DFT results

| crystal | space group | experimental value | method | remark | result |
|---|---|---|---|---|---|
| PbEu2SnTe4 | P4/mmm | - | HSE06 | - | calculated smallest direct gap 0.89 eV |
| LaGaI₄ | C2/m, no. 12 | - | HSE06 | - | calculated smallest direct gap 2.13 eV; calculated energy gap including spin-orbit interaction 2.06 eV; calculated SOC-corrected minimum direct gap 2.06 eV |
| Ac₃AgCo₂O₉ | Cc, no. 9 | - | HSE06 | - | calculated smallest direct gap 1.62 eV; calculated energy gap including spin-orbit interaction 1.56 eV |
| EuYbSi₄N₇ | P6₃mc, no. 186 | - | HSE06 | - | calculated smallest direct gap 2.34 eV |
| CaCuAs₂O₇ | P2₁/c, no. 14 | - | r2SCAN+U | - | calculated smallest direct gap 2.73 eV |
| Sc2O3 | R-3c | Sc2O3 (Ia-3): band gap = 5.9 eV (single crystal), band gap = 6.3 eV | HSE06 | - | calculated smallest direct gap 6.18 eV; calculated energy gap including spin-orbit interaction 6.03 eV |
| AgAlSiSe4 | I-4 | - | HSE06 | - | calculated smallest direct gap 3.42 eV; calculated energy gap including spin-orbit interaction 3.13 eV |
| CaCuN | P42/mmc | - | HSE06 | - | calculated smallest direct gap 1.43 eV; calculated energy gap including spin-orbit interaction 1.37 eV |
| C6H9ClCuN2O4 | P-1 | - | HSE06 | - | calculated smallest direct gap 3.74 eV |
| Rb2Li2CeS4 | C2/m | - | HSE06 | - | calculated smallest direct gap 2.47 eV; calculated energy gap including spin-orbit interaction 2.11 eV; calculated SOC-corrected minimum direct gap 2.34 eV |
| C₁₆H₁₈ | P2₁/c, no. 14 | - | HSE06 | - | calculated smallest direct gap 5.10 eV; calculated energy gap including spin-orbit interaction 5.10 eV |
| FrRbSnO₃ | C2/c, no. 15 | - | HSE06 | - | calculated smallest direct gap 3.48 eV; calculated energy gap including spin-orbit interaction 3.38 eV; calculated SOC-corrected minimum direct gap 3.42 eV |
| Ge3O4 | Pbam | - | HSE06 | - | calculated smallest direct gap 2.37 eV; calculated energy gap including spin-orbit interaction 2.33 eV |
| RbK₃Br₄ | Cmmm, no. 65 | - | HSE06 | - | calculated smallest direct gap 5.62 eV; calculated energy gap including spin-orbit interaction 5.45 eV; calculated SOC-corrected minimum direct gap 5.45 eV |
| C₈H₈Cl₂CoN₂S₂ | C2/c, no. 15 | - | HSE06 | - | calculated smallest direct gap 2.95 eV |
| GdBiO₃ | Cm, no. 8 | GdBiO3 (fluorite-type cubic, Fm-3m): band gap = 2.25 eV (powder, UV-Vis diffuse reflectance) | HSE06 | - | calculated smallest direct gap 4.25 eV; calculated energy gap including spin-orbit interaction 3.95 eV |
| CsBaPS₄ | Pnma, no. 62 | - | HSE06 | - | calculated smallest direct gap 3.42 eV; calculated energy gap including spin-orbit interaction 3.39 eV |
| Rb2PmYSe4 | P2/m | - | HSE06 | 4f levels left out | calculated smallest direct gap 2.69 eV |
| iron orthoniobate | C2/m, no. 12 | FeNbO4 (alloy, Pbcn): band gap = 2.08 eV (photoelectrochemical spectral response) | HSE06 | - | calculated smallest direct gap 3.84 eV |
| MgIn₂Te₂Se₂ | C2, no. 5 | - | HSE06 | - | calculated smallest direct gap 1.90 eV; calculated energy gap including spin-orbit interaction 1.74 eV; calculated SOC-corrected minimum direct gap 1.74 eV |
| Li₂PdF₆ | P4₂/mnm, no. 136 | - | GW (G₀W₀@r2SCAN) | - | calculated smallest direct gap 5.83 eV; VBM quasiparticle weight Z 0.75; Z_CBM 0.77; calculated energy gap including spin-orbit interaction 5.82 eV; calculated SOC-corrected minimum direct gap 5.82 eV |
| C₄₁H₃₅FeNP₂ | P1, no. 1 | - | HSE06 | - | calculated smallest direct gap 3.41 eV; calculated energy gap including spin-orbit interaction 3.38 eV |
| Li₁₁GeAs₅ | Cm, no. 8 | - | HSE06 | - | calculated smallest direct gap 0.19 eV; calculated energy gap including spin-orbit interaction 0.19 eV; calculated SOC-corrected minimum direct gap 0.19 eV |
| La2ZrSe5 | Pnma | - | HSE06 | - | calculated smallest direct gap 1.42 eV; calculated energy gap including spin-orbit interaction 1.34 eV |
| C6H6NO6P | P21 | - | HSE06 | - | calculated smallest direct gap 3.75 eV; calculated energy gap including spin-orbit interaction 3.75 eV |
| K₃Pr₂ErTe₆ | C2/m, no. 12 | - | HSE06 | 4f levels left out | calculated smallest direct gap 2.48 eV; calculated energy gap including spin-orbit interaction 1.60 eV; calculated SOC-corrected minimum direct gap 2.36 eV |
| C14H18BrF2NO3 | P21 | - | HSE06 | - | calculated smallest direct gap 5.39 eV; calculated energy gap including spin-orbit interaction 5.30 eV |
| Cu₃Mg₃(AsO₄)₄ | P2₁/c, no. 14 | - | r2SCAN | - | calculated smallest direct gap 1.49 eV |
| C₂H₁₀Cl₂N₂O | P2₁/c, no. 14 | - | HSE06 | - | calculated smallest direct gap 6.95 eV; calculated energy gap including spin-orbit interaction 6.94 eV |
| RbPaAs₂ | R3̄m, no. 166 | - | HSE06 | - | calculated smallest direct gap 1.99 eV; calculated energy gap including spin-orbit interaction 1.86 eV; calculated SOC-corrected minimum direct gap 1.95 eV |
| AcCrPoO₆ | P3̄1c, no. 163 | - | HSE06 | - | calculated smallest direct gap 2.06 eV; calculated energy gap including spin-orbit interaction 2.02 eV |
| C₈H₁₁Cl₂O₂PPd | P1̄, no. 2 | - | r2SCAN+rVV10 | - | calculated smallest direct gap 2.60 eV |